How well do first-principles methods describe half-Heusler ThNiSn?

Lattice constant a. Calculations give 6.561 Å with r2SCAN. Measurements give 6.54 Å (diffraction) and 6.544 Å (diffraction).

Volume. Calculations give 23.64 Å³/atom with SevenNet-l3i5 (machine-learned potential), 23.8 Å³/atom with PBE, 22.82 Å³/atom with AM05, 23.2 Å³/atom with SCAN, 22.86 Å³/atom with PBEsol, 23.54 Å³/atom with r2SCAN, 23.27 Å³/atom with r²SCAN+rVV10 and 23.41 Å³/atom with r²SCANh. Measurements give 23.31 Å³/atom (diffraction).